Calculated properties

Calculations on orthorhombic YScGaN3 in Imm2 ((001) plane strained biaxially by +1.5%) with PBEsol yield a lattice constant a of 3.244 Å, a lattice constant b of 4.733 Å, a lattice constant c of 9.419 Å, a density of 5.641 g/cm³, a mean distance to the nearest neighbour of 2.206 Å and a shortest distance from Y to its first shell of neighbours of 2.310 Å.

Calculations on wolframite-type ScTaO4 in P2/c (-1% uniaxial strain parallel to [100]) with PBE yield a lattice constant a of 4.785 Å, a lattice constant b of 5.774 Å, a lattice constant c of 5.167 Å, a density of 6.746 g/cm³, a mean distance to the nearest neighbour of 1.968 Å and a shortest distance from Sc to its first shell of neighbours of 2.088 Å.

With r2SCAN, we obtain for cubic Laves phase HfV2 a lattice constant a of 7.290 Å, a density of 9.614 g/cm³ and a mean distance to the nearest neighbour of 2.726 Å. Measurements on HfV2 (Fd-3m) find a = 7.397 Å (MgCu2 type) and a density of 9.3 g/cm³ (Laves C15).

Calculations on ZrOS in P213 with PBEsol yield a lattice constant a of 5.680 Å, a density of 5.049 g/cm³ and a mean distance to the nearest neighbour of 2.242 Å. In experiments on it, a = 5.696 Å and the density is 4.87 g/cm³ (cubic).

With PBE, we obtain for InTe in Fm-3m (at 1 GPa) a lattice constant a of 6.226 Å, a density of 6.672 g/cm³ and a mean distance to the nearest neighbour of 3.113 Å. Experimentally, InTe (I4/mcm) at ambient pressure has a density of 6.29 g/cm³ (298 K). Experimentally, InTe (NaCl type, Fm-3m) has a = 6.154 Å (metastable, retained from high pressure, X-ray powder diffraction).

Calculations on tetragonal RbKNiF4 in P4/mmm with PBE+U yield a lattice constant a of 4.106 Å and a lattice constant c of 13.60 Å.

Calculations on BaSrZr2O6 in Amm2 with PBE yield a lattice constant a of 8.385 Å, a lattice constant b of 5.931 Å, a lattice constant c of 5.940 Å, a density of 5.660 g/cm³ and a mean distance to the nearest neighbour of 2.236 Å.

Calculations on rhombohedral ScBiO3 in R3c with r2SCAN yield a lattice constant a of 5.759 Å, a lattice constant c of 14.42 Å, a density of 7.264 g/cm³ and a mean distance to the nearest neighbour of 2.107 Å.

With PBEsol, we obtain for monoclinic Si2GeN4 in P21/m (+2% uniaxial strain parallel to [010]) a lattice constant a of 7.708 Å, a lattice constant b of 3.025 Å, a lattice constant c of 7.740 Å, a density of 3.911 g/cm³, a mean distance to the nearest neighbour of 1.752 Å and a shortest distance from Ge to its first shell of neighbours of 1.830 Å.

Calculations on tetragonal Pb2RuTiO6 in I4/m with PBEsol yield a lattice constant a of 5.536 Å, a lattice constant c of 7.877 Å, a density of 9.070 g/cm³ and a mean distance to the nearest neighbour of 2.100 Å.

Calculations on orthorhombic Rb2PtS2 in Immm ((001) plane strained biaxially by +1.5%) with PBE yield a lattice constant a of 3.744 Å, a lattice constant b of 7.486 Å, a lattice constant c of 9.943 Å, a density of 5.126 g/cm³, a mean distance to the nearest neighbour of 2.815 Å and a shortest distance from S to its first shell of neighbours of 2.410 Å. In the lab, Rb2PtS2 (Immm) shows a = 3.64, b = 7.33, c = 9.87 Å (diffraction, on the paper's own axes).

With LDA, we obtain for orthorhombic Mn2PdCo in Pmmm (remark: not the ground state; doubtful) a lattice constant a of 2.792 Å and a lattice constant b of 4.071 Å.

Calculations on HfWC in P3m1 with PBEsol yield a lattice constant a of 3.093 Å, a lattice constant c of 4.989 Å, a density of 15.04 g/cm³ and a mean distance to the nearest neighbour of 2.172 Å.

Calculations on trigonal GePbCSn in P3m1 ((0001) plane strained biaxially by +1.5%) with PBEsol yield a lattice constant a of 4.046 Å, a lattice constant c of 6.686 Å, a density of 7.191 g/cm³, a mean distance to the nearest neighbour of 2.349 Å, a shortest distance from Ge to its first shell of neighbours of 2.581 Å and a longest distance from Ge to its first shell of neighbours of 2.735 Å.

With PBEsol, we obtain for orthorhombic SrPbSiGeO6 in Pmmm ((001) plane strained biaxially by -1.5%) a lattice constant a of 3.710 Å, a lattice constant b of 5.210 Å, a lattice constant c of 5.340 Å, a density of 7.909 g/cm³, a mean distance to the nearest neighbour of 1.982 Å and a shortest distance from O to its first shell of neighbours of 1.808 Å.

Calculations on tetragonal WTeMo2O12 in I4mm with PBE yield a lattice constant a of 7.606 Å, a lattice constant c of 7.769 Å, a density of 5.137 g/cm³, a mean distance to the nearest neighbour of 1.864 Å, a shortest distance from Te to its first shell of neighbours of 1.915 Å and a longest distance from Te to its first shell of neighbours of 1.965 Å.